| Compound | Space group | System | Method | Remark | Result | lab value |
|---|---|---|---|---|---|---|
| Ni3Pd2PtRu2 | Pmm2 | - | DFT-PBEsol | - | near-Fermi-level density of states (DOS, window half-width ≈ 0.2 eV) 1.594 states/eV per atom | - |
| TaVO5 | Cmcm | - | DFT-PBEsol | - | cell volume per atom 16.0 Å³/atom | TaVO5 (Pnma): volume 16.19 Å³/atom (diffraction) |
| GeNi4O8Si | F-43m | -1.5% biaxial strain in the (001) plane | DFT-PBE | - | density 5.627 g cm⁻³; mean nearest-neighbour distance 1.818 angstrom; shortest bond length from O to its first coordination sphere 1.670 angstrom; maximum first-shell bond length around oxygen 1.797 angstrom; out-of-plane strain ε⊥ for the (001) orientation 1.410 % | - |
| O3SrTi | P4mm | +0.8% biaxial strain in the (001) plane | DFT-r2SCAN | - | E(ε) − E(0) 1.812 meV atom⁻¹; average in-plane stress (tensile positive) 2.901 GPa | - |
| hexagonal diamond (C) | - | - | MACE-MPA-0 (machine-learned potential) | without LO-TO splitting | highest Γ-point phonon frequency 1233 1/cm | C (diamond, Fd-3m): highest zone-centre phonon 1332 cm⁻¹ (single crystal, Raman) |
| TaWTe4 | P-6m2 | -3% biaxial strain in the (0001) plane | rev-vdW-DF2 | - | lattice parameter a 3.496 angstrom; c lattice constant 14.18 angstrom; density 9.681 g cm⁻³; mean nearest-neighbour distance 2.754 angstrom; shortest bond length from W to its first coordination sphere 2.731 angstrom; maximum first-shell bond length around tungsten 2.731 angstrom | - |
| cubic GaSb | - | - | PBEsol+D3 | doubtful: so small a gap may close between the k-points | calculated E_gap 0.03 eV | band gap 0.73 eV (zincblende, 300 K) |
| LaS3Y | P3m1 | - | DFT (LDA) | without LO-TO splitting | highest Γ-point phonon frequency 299 1/cm | - |